DFT results

SnO (Pmn2_1); r2SCAN+rVV10; modulus of rigidity (Hill average): 15.47 GPa; polycrystalline Young's modulus (Hill): 37.54 GPa; total energy with respect to the P4/nmm structure: 91.54 meV atom⁻¹; Poisson's ratio (Voigt–Reuss–Hill average): 0.213
NaPb3 (P4/mmm), -2.25% biaxial strain in the (110) plane; LDA; atomic volume: 26.3 Å³ per atom; vs measured: unstrained NaPb3 (Pm-3m): volume = 29.13 Å³/atom (diffraction)
zinc blende AlP (F-43m), -4.5% axial strain in the [110] direction; PBEsol; energy relative to the unstrained structure: 17.14 meV atom⁻¹; uniaxial normal stress (compression negative): -6.053 GPa
Sn2AuIn (Fm-3m); PBE; formation energy from the elements: 0.05 eV per atom
cubic perovskite SrRuO3; PBEsol; spin polarisation near the Fermi level: 9.15 %
Nb2CoInS2 (Pm), biaxially strained by +3% in the (001) plane, cell otherwise fixed; PBE; average nearest-neighbor distance: 2.384 Å; shortest In nearest-neighbour distance: 2.618 Å; largest In–ligand distance in the first coordination shell: 2.950 Å
NbMo (Cmm2); r2SCAN; density of states N(E) averaged over approximately E_F ± 0.2 eV: 0.653 states/eV per atom
AuCu3-type YIn3 (Pm-3m); PW91 (remark: doubtful); avg. Fermi velocity v_F: 6.700 10⁵ m/s
BaSrZr2S6 (P-6m2), at p = 1 GPa; PBE; unit-cell edge length a: 6.796 Å; unit cell dimension c: 6.200 Å; mass density: 4.016 g/cc; average nearest-neighbor distance: 2.723 Å; shortest Ba nearest-neighbour distance: 3.399 Å; largest Ba–ligand distance in the first coordination shell: 3.633 Å
Ti3SiO8 (P2/m), -3.6% biaxial strain parallel to (001); GW (G0W0@PBE); calculated bandgap energy: 3.39 eV
Ca2SnGeF8 (P4mm), at p = 1 GPa; LDA; atomic volume: 12.8 Å³ per atom
rock-salt InN (Fm-3m); PBE (remark: doubtful: it includes the strain energy of another functional's geometry); energy relative to wurtzite: 216.3 meV atom⁻¹